Simulation summary

DFT-r2SCAN gives HfNbN (Pmn2₁) a volume of 14.3 Å³/atom. In the lab, MgTiO3 (R-3) shows a volume of 10.26 Å³/atom (diffraction). rigid-ion Morse (force field) gives MgTiO3 (Cmcm) a volume of 10.1 Å³/atom.